Simulation summary

Experimentally, unstrained GeO2 (rutile, P42/mnm) has a band gap of 4.6 eV (single crystal, spectroscopic ellipsometry). When rutile GeO2 (P42/mnm) (+1.6% uniaxial strain along [100]) is calculated with WC, the calculated smallest valence-to-conduction band gap at the same k-point is 0.997 eV.